Calculated properties

When InGaP2 (alloy, F-43m) is measured, the band gap is 1.9 eV (295 K). Calculations on InGaP2 (P3m1) with PBEsol+D3(BJ) yield a calculated band gap of 0.7 eV.

Calculations on CaYSe2 (R-3m) with SevenNet-l3i5 (machine-learned potential) yield a volume of 25 A^3/atom.

Calculations on stannous oxide (SnO) (Pmn21) (+2.25% shear deformation between [100] and [001]) with rev-vdW-DF2 yield an average electron effective mass of 0.34 m_e.

With PET-OMat-S (machine-learned potential), we obtain for Pd6Si (P4/mmm) (constrained to the Au6Si lattice) a bulk modulus B of 62 GPa.

With HSE, we obtain for NiBiF5 (C2/c) (uudd state) a magnetization M of 0.0 μ_B/atom.

With PET-MAD-S 1.6 (machine-learned potential), we obtain for Cd4Mg3S6Se (R3m) a volume of 25 A^3/atom.

With r²SCAN, we obtain for BaSrLaTaO6 (Cm) (+1.5% uniaxial deformation along [001]) a volume of 16 A^3/atom.

Calculations on Fe2PtAlC (P4/mmm) with r²SCAN yield a magnetization M of 0.9 μ_B/atom.